First-principles data

When PtNi2 (Immm) is calculated with DFT-LDA, the cell volume per atom is 12 Å^3/atom. When As2 Li1 Mn1 O7 (C2, no. 5) is calculated with PBE+U, the heat of formation is -1.9 eV atom⁻¹. We ran optB88-vdW on Al1 As1 Ga1 Sb1 (P3m1, no. 156) and found that its C44 is 26.59 GPa. When CoRuPt2Ni4 (Pmmm) is calculated with DFT-LDA, the heat of formation is 0.0 eV atom⁻¹. We ran r2SCAN meta-GGA on Al1 As2 B3 N2 (Pmm2, no. 25) (at 6 GPa) and found that its directional harmonic mean hole mass ⟨1/m_h*⟩⁻¹ is 0.346 m₀. We ran r2SCAN meta-GGA on Ba1 Mg2 Pb1 (P4/mmm, no. 123) and found that its D_calc is 5.048 g/cm3, its nearest-neighbor distance averaged over all atoms is 3.339 Å, its lattice parameter along the a axis is 3.959 Å, its c is 8.251 Å and its mean bond length between the Ba site and its 14 nearest neighbours is 3.879 Å. We ran optB88-vdW on cubic Ba2BiTaO6 (Fm-3m) and found that its computed min. direct gap is 2.736 eV. Experiment gives Ba2BiTaO6 (R-3) a band gap of 3.2 eV (film, 40 nm, optical absorption). We ran PBE+D3(BJ) on Ag1 Ga1 S2 (R3m, no. 160) and found that its E − E(I-42d) is 111.0 meV/atom. We ran CHGNet 0.3.0 (machine-learned potential) on In1 O3 V1 (R32, no. 155) and found that its cell volume per atom is 12 Å^3/atom. We ran EAM (force field) on Al3 Co1 (R-3m, no. 166) (remark: doubtful: it relaxed to a cell whose proportions differ from the given one's by over 8%) and found that its C44 is 36.14 GPa, its Poisson's ratio (Voigt–Reuss–Hill average) is 0.303, its polycrystalline longitudinal sound velocity is 5.997 km/s, its transverse sound velocity v_t of the polycrystalline aggregate is 3.190 km/s and its Debye temperature from elastic constants is 428.8 K. When Be1 Hg1 S2 (R3m, no. 160) is calculated with GLLB-SC, the m_e* is 0.19 m₀. We ran DFT (PBEsol) on Al2 Cd1 Hf1 O6 (P-3m1, no. 164) (+3% (0001) biaxial strain) and found that its cell volume per atom is 12 Å^3/atom.